* MoNb6N7 in R-3m: PET-OMat-S (machine-learned potential) (remark: without LO-TO splitting) maximum zone-center phonon frequency (no LO-TO splitting) 524 cm^-1
* zinc-blende FeN in F-43m, +2.4% biaxial strain in the (001) plane: DFT (PBE) (remark: without LO-TO splitting) maximum zone-center phonon frequency (no LO-TO splitting) 609 cm^-1
* HfTeF2 in P4/mmm, +1% biaxial strain in the (001) plane: DFT (PBEsol) (remark: without LO-TO splitting) maximum zone-center phonon frequency (no LO-TO splitting) 404 cm^-1
* Ga3As2Bi in I-4m2: r2SCAN meta-GGA (remark: without LO-TO splitting) maximum zone-center phonon frequency (no LO-TO splitting) 245 cm^-1
* Sr2ZrVO6 in P4/mmm: DFT (PBE) (remark: without LO-TO splitting) maximum zone-center phonon frequency (no LO-TO splitting) 768 cm^-1
* Nb3WNi4Si4 in Pm: MACE-MPA-0 (machine-learned potential) (remark: without LO-TO splitting) maximum zone-center phonon frequency (no LO-TO splitting) 386 cm^-1
* NaCl-type CsI: LAK (remark: without LO-TO splitting) maximum zone-center phonon frequency (no LO-TO splitting) 70 cm^-1 [experiment: CsI (Pm-3m): highest zone-centre phonon 63.7 cm⁻¹ (give or take 1.7)]
* L12 MnZn3 in Pm-3m: PET-OMat-S (machine-learned potential) (remark: not the ground state; without LO-TO splitting) maximum zone-center phonon frequency (no LO-TO splitting) 253 cm^-1
* Li2PbIn in P4/mmm: PET-OMAD-S (machine-learned potential) (remark: without LO-TO splitting) maximum zone-center phonon frequency (no LO-TO splitting) 295 cm^-1
* Ga2AlAs2Bi in I-4m2: PET-MAD-S 1.6 (machine-learned potential) (remark: without LO-TO splitting) maximum zone-center phonon frequency (no LO-TO splitting) 354 cm^-1
* PbFCl in P4/nmm, fixed BaFCl cell: r2SCAN meta-GGA (remark: without LO-TO splitting) maximum zone-center phonon frequency (no LO-TO splitting) 261 cm^-1
* MoTe2, two-dimensional (2D) nanosheet: PET-OMat-S (machine-learned potential) (remark: without LO-TO splitting) maximum zone-center phonon frequency (no LO-TO splitting) 291 cm^-1